PBEsol run on ordered In0.2Ga0.8P (R3m), uniaxial strain ∥ [0001]: +1% (remark: without LO-TO splitting) finished: top zone-centre optical mode = 377 cm⁻¹
SevenNet-0 (machine-learned potential) run on Be2Zn3SSe4 (R3m) (remark: without LO-TO splitting) finished: top zone-centre optical mode = 516 cm⁻¹
r2SCAN+D3(BJ) run on Zr2PbGeS6Se2 (Cm), (100) in-plane biaxial strain of +0.5% (remark: without LO-TO splitting) finished: top zone-centre optical mode = 533 cm⁻¹
r2SCAN run on KNa2VO4 (I-42m), at 2.5 GPa (remark: without LO-TO splitting) finished: top zone-centre optical mode = 842 cm⁻¹
r2SCAN run on Ti2CuIn (P4/mmm) (remark: without LO-TO splitting) finished: top zone-centre optical mode = 260 cm⁻¹
r2SCAN run on La2Cu2In (Immm) (remark: without LO-TO splitting) finished: top zone-centre optical mode = 158 cm⁻¹
PET-OMAD-S (machine-learned potential) run on Ca2PI (R-3m) (remark: without LO-TO splitting) finished: top zone-centre optical mode = 252 cm⁻¹
MACE-MPA-0 (machine-learned potential) run on MnFeNiGa (F-43m) (remark: without LO-TO splitting) finished: top zone-centre optical mode = 234 cm⁻¹
PET-OMAD-S (machine-learned potential) run on BaCaMg (P4/nmm) (remark: without LO-TO splitting) finished: top zone-centre optical mode = 184 cm⁻¹
PBEsol run on Na2AcLuSe4 (P2/m) (remark: without LO-TO splitting) finished: top zone-centre optical mode = 178 cm⁻¹
HSE06 run on TaNi2Cu (Pmmm), in the TaPt2Cu lattice (remark: without LO-TO splitting) finished: top zone-centre optical mode = 158 cm⁻¹
r2SCAN+D3(BJ) run on orthorhombic SiS2, uniaxial strain ∥ [100]: -1.5% (remark: without LO-TO splitting) finished: top zone-centre optical mode = 627 cm⁻¹ [measured: unstrained SiS2 (bulk chain structure of edge-sharing tetrahedra, Ibam): highest zone-centre phonon 630 cm⁻¹ (Raman)]